compound & symmetry & system & theory & remark & result & experiment \\
\hline
In4GaPAs4 & Cm, no. 8 & - & HISS & - & electron effective mass 0.05 m_0 & - \\
TiSnS3Se & - & neutral Sn_Ti (next to 4 S and 2 Se) in a sheet, 36-atom cell, from the pure elements & HSE06 hybrid DFT & - & E_form 3.19 eV & - \\
alpha-rubidium azide & - & - & GW (G₀W₀@r2SCAN) & - & theoretical band gap 7.19 eV & - \\
Sr3AsClBr2 & P4/mmm, no. 123 & neutral Cl_Br, 28-atom cell & DD-RSH-CAM & - & theoretical widest band gap in the vicinity of the Fermi level 2.865 eV; theoretical gap between the highest occupied and lowest unoccupied levels 2.865 eV & - \\
SnPt3S8 & P2/m, no. 10 & two-dimensional (2D) nanosheet, 1 layer & r2SCAN meta-GGA & - & valence band maximum below the vacuum level 6.44 eV & - \\
ScAg8Zn2 & - & (110) film, about 8 Å thick (on the ordered crystal's own axes), with Cu for the outermost Ag & r2SCAN meta-GGA & - & work function Φ 4.39 eV & - \\
BaP3 & C2/m, no. 12 & - & PET-OMat-S (machine-learned potential) & - & VRH shear modulus G 20.33 GPa; E_VRH 51.55 GPa; Poisson's ratio (Hill) 0.268; isotropic aggregate VP 4.129 km s⁻¹; vt (polycrystal) 2.325 km s⁻¹; θD from the mean sound velocity 261.9 K & - \\
TlCr5Se8 & P-1 & V substituting for Cr (site 1 of 3), 1 in 10 & HSE06 hybrid DFT & - & substitution energy -0.77 eV & - \\
Ta5WC6 & C2/m & - & r2SCAN+SOC & - & theoretical band gap 0.00 eV & - \\
NiCuAl2 & P4/mmm & (110) surface, 8.2 Å film & SCAN+rVV10 & - & work function Φ 4.81 eV & - \\
Ba3GeO & Pnma & - & DFT (PBEsol) & - & theoretical lowest direct bandgap 0.228 eV & optical gap = 0.58 eV (at an unstated temperature, by diffuse reflectance, on a polycrystal) \\
ZrPtSSe3 & Cm, no. 8 & two-dimensional (2D) nanosheet, 2 layers & LDA+SOC & - & theoretical lowest direct bandgap 0.432 eV & - \\
EuMg2H6 & P4/mmm, no. 123 & neutral v_H (14-fold site), 36-atom cell & r2SCAN+SOC & doubtful & M_tot per cell 28.91 Bohr magnetons & - \\
Ta4AuSiC2 & P-6m2, no. 187 & Cu_Au, 1 in 4 & r2SCAN meta-GGA & - & density of states N(E) averaged over approximately EF ± 0.4 eV 0.409 states/eV per atom & - \\
Nb5Cr4Fe & P4/mmm & (101) surface, 6.0 Å film & DFT (PBEsol) & - & net magnetization 0.64 μB/atom & - \\
MgLaNi2As2 & P-3m1, no. 164 & (11-20) slab, 8.2 Å film & HSE06 hybrid DFT & doubtful: it includes the strain energy of another functional's geometry & γ_surf 1.10 J/m² & - \\
La4PtSeS2 & P2/m, no. 10 & - & r2SCAN+D3(BJ)+SOC & - & density of states N(E) averaged over approximately EF ± 0.4 eV 0.643 states/eV per atom & - \\
Pt2Sn3 & P63/mmc & Ru substituting for Sn (10-fold site), 5.56% Ru & TM & doubtful: the cell isn't fully relaxed & density of states N(E) averaged over approximately EF ± 0.4 eV 0.414 states/eV per atom & - \\
Zr4Nb4Bi3Sb & Amm2, no. 38 & - & r2SCAN meta-GGA & - & theoretical density 9.283 g/cc; mean NN distance 2.968 angstrom; a-axis length 5.946 angstrom; unit-cell edge length b 5.954 angstrom; c 15.01 angstrom; Sb–neighbour distance averaged over the 9 closest atoms 2.970 angstrom & - \\
Cu2ZnSnS4 & I-4 & Ru substituting for Zn, 1 in 5 & r2SCAN+D3(BJ) & - & theoretical gap between the highest occupied and lowest unoccupied levels 0.023 eV & - \\
InGa2Al5N8 & C222, no. 21 & neutral Al_Ga, 32-atom cell & r2SCAN meta-GGA & - & mean outward displacement of first-shell atoms from the defect site -0.055 angstrom; maximum change in position of a host atom 0.057 angstrom & - \\
PdCu4 & C2/m, no. 12 & (010) slab, 5.5 Å film & r2SCAN meta-GGA & - & mean NN distance 2.512 angstrom; film thickness measured between the outermost atomic centers 3.796 angstrom; minimum distance between any two atoms 2.489 angstrom & - \\
Sc2Se2Te & Immm, no. 71 & (100) slab, 7.8 Å film & DFT (PBEsol) & - & valence band maximum below the vacuum level 4.83 eV & - \\
CsHgTlCl6 & P312, no. 149 & - & r2SCAN meta-GGA & - & theoretical widest band gap in the vicinity of the Fermi level 2.534 eV; theoretical gap between the highest occupied and lowest unoccupied levels 2.534 eV & - \\